First-principles data

compound & space group & case & functional & remark & result & experiment \\
\hline
Al$_{3}$N$_{2}$As & I$\bar{4}$m2 & - & PBEsol & doubtful & direction-averaged ω$_{p}$ 2.006 eV; intraband plasma frequency ω$_{p}$ (E ∥ ab) 2.326 eV; directionally averaged resistivity–mean free path product 52.05 10⁻¹⁶ Ω m²; (ρλ)_ab 39.28 10⁻¹⁶ Ω m² & - \\
NaPbTeF & P4/nmm & external pressure of 6 GPa & r2SCAN & - & a 4.299 Å; unit-cell edge length c 9.497 Å; volumetric mass density 7.131 g cm⁻³; mean NN distance 2.734 Å; mean Na-site bond distance (CN = 8) 2.992 Å & - \\
nitrogen dioxide & P$\bar{1}$ & external pressure of 8 GPa & optB86b-vdW & - & average volume per atom 10 Å^3/atom & NO2 (P21/c) at ambient pressure: volume = 13.54 Å³/atom (228 K, diffraction) \\
Sc$_{2}$GeTe & R$\bar{3}$m & - & PET-OMat-S (machine-learned potential) & - & average volume per atom 23 Å^3/atom & - \\
In2Ga3P3Te3 & Pmm2 & - & HISS & - & average volume per atom 26 Å^3/atom & - \\
NaBaOH & P4/nmm & - & rMGGAC & - & electron band mass 0.54 m₀ & - \\
Ge$_{3}$Si & R3m & +1% isotropic strain within the (0001) plane & PBEsol & - & average volume per atom 22 Å^3/atom & - \\
rhombohedral bismuth ferrite & R3c & - & MS-B86bl & - & largest local magnetic moment (spin contribution) 3.906 μB & ordered moment = 3.7 μB (perovskite, for Fe, neutron diffraction) \\
La3AlC & Pm-3m & - & r2SCAN & - & average volume per atom 28 Å^3/atom & - \\
intermetallic Ti$_{4}$CoNi$_{7}$ & P2/m & - & r2SCAN & - & N(E) within ~0.4 eV of E$_{F}$ 1.184 states/eV per atom; largest normal-mode wavenumber at the simulation cell's Brillouin-zone center 411.6 1/cm & - \\
intermetallic FeCo$_{5}$ & P$\bar{6}$2m & - & MACE-MPA-0 (machine-learned potential) & - & average volume per atom 11 Å^3/atom & - \\
intermetallic Ca$_{2}$Ni$_{3}$ & P$\bar{3}$m1 & - & PBEsol & - & min. optical phonon freq. at Γ (imag. as negative) 84.05 1/cm & - \\
corundum-type indium(III) sulfide & - & +1% isotropic strain within the (10$\bar{1}$0) plane & DD-r2SCANH & - & calculated energy band gap 1.7 eV & unstrained In2S3 (I41/amd): band gap = 2.1 eV \\
Nb4N3 & Cmmm & - & r2SCAN & - & enthalpy of formation -1.1 eV/atom & - \\
B2 PdCu & Pm$\bar{3}$m & - & WC & - & enthalpy of formation -0.1 eV/atom & formation enthalpy = -25.3 kJ/mol \\
Ga$_{2}$PSb & Cm & - & HSE06 & - & average volume per atom 24 Å^3/atom & - \\
lithium scandium telluride (LiScTe$_{2}$) & P$\bar{3}$m1 & - & PET-OMAD-S (machine-learned potential) & - & incompressibility 33 GPa & - \\
Mo3WTe8 & P-6m2 & - & rev-vdW-DF2 & - & largest normal-mode wavenumber at the simulation cell's Brillouin-zone center 279.7 1/cm; enthalpy of mixing ΔH$_{mix}$ from the P$\bar{6}$m2 end members MoTe$_{2}$ and WTe$_{2}$ -3.573 meV atom⁻¹ & - \\
Ca3Cu2 & Immm & - & HSE06 & - & calculated energy band gap 0.0 eV & - \\
TlMgGaI$_{2}$Br$_{4}$ & C2 & - & r2SCAN & without LO-TO splitting & highest Γ-point phonon frequency 243 1/cm & - \\
cesium magnesium silver telluride (CsMgAgTe$_{2}$) & I$\bar{4}$m2 & - & PET-OMAD-S+D3(BJ) (machine-learned potential) & - & Hill shear modulus 16.14 GPa; Hill-averaged Young's modulus 40.84 GPa; stiffness matrix element C11 56.00 GPa; stiffness matrix element C12 16.53 GPa; stiffness matrix element C13 19.78 GPa; stiffness matrix element C33 39.30 GPa & - \\
intermetallic Zr$_{2}$ReRh & P4/mmm & cell parameters taken from Zr$_{2}$FeRh & PBEsol & doubtful & mean Fermi velocity ⟨v$_{F}$⟩ 4.664 10⁵ m/s & - \\
delafossite AgAlO2 & R-3m & -0.5% biaxial strain in the (0001) plane & r2SCAN & - & ε$_{⊥}$ (normal to the (0001) plane) 0.133 % & - \\
intermetallic CuNi$_{2}$Co$_{3}$ & P4/mmm & cell parameters taken from PtNi$_{2}$Co$_{3}$ & PBEsol & - & N(E) within ~0.2 eV of E$_{F}$ 1.304 states/eV per atom; spin polarisation near the Fermi level -76.31 %; largest local magnetic moment (spin contribution) 1.772 μB & - \\
CuNiGe$_{3}$O$_{8}$ & Cm & -1.5% isotropic strain within the (100) plane & r2SCAN & doubtful: two programs disagree under PBEsol & total magnetic moment per atom 0.2 μB per atom & - \\
silver silicide (Ag$_{3}$Si) & C2/m & - & PBEsol & - & volumetric mass density 9.018 g cm⁻³; mean NN distance 2.685 Å; a 7.291 Å; length of lattice vector b 8.383 Å; unit-cell edge length c 5.576 Å; cell angle beta (conventional cell) 130.5 ° & - \\
indium cadmium gallium fluoride (InCdGaF$_{6}$) & P312 & +1.2% isotropic strain within the (0001) plane & PBEsol & - & min. optical phonon freq. at Γ (imag. as negative) 54.48 1/cm; ⟨ε$_{∞}$⟩ 2.837; static refractive index n(0) averaged over directions 1.685; optical birefringence (extraordinary minus ordinary) -0.003 & - \\
HgSb$_{2}$Te$_{2}$Cl$_{2}$ & C2/m & - & PET-OMat-S (machine-learned potential) & - & enthalpy of formation -0.4 eV/atom & - \\
sodium gold barium telluride (NaAuBaTe$_{2}$) & P2/c & - & optPBE-vdW & - & enthalpy of formation -1.1 eV/atom & - \\
CsZn4P2As & P4/mmm & - & PET-MAD-S 1.6 (machine-learned potential) & - & stiffness matrix element C44 22.47 GPa; Poisson's ratio (Hill) 0.229; longitudinal wave velocity of the polycrystalline aggregate 3.904 km/s; polycrystalline shear wave velocity 2.314 km/s; Debye temperature from elastic constants 272.1 K & - \\
potassium indium fluoride (K$_{2}$InF$_{5}$) & P4/mmm & - & HSE06 & - & average volume per atom 20 Å^3/atom & - \\
BeCdSi$_{2}$As$_{4}$ & I$\bar{4}$ & uniaxial [001] strain of -2.25%, laterally clamped & WC & - & strain energy per atom 3.888 meV atom⁻¹; uniaxial stress (tension positive) -2.601 GPa & - \\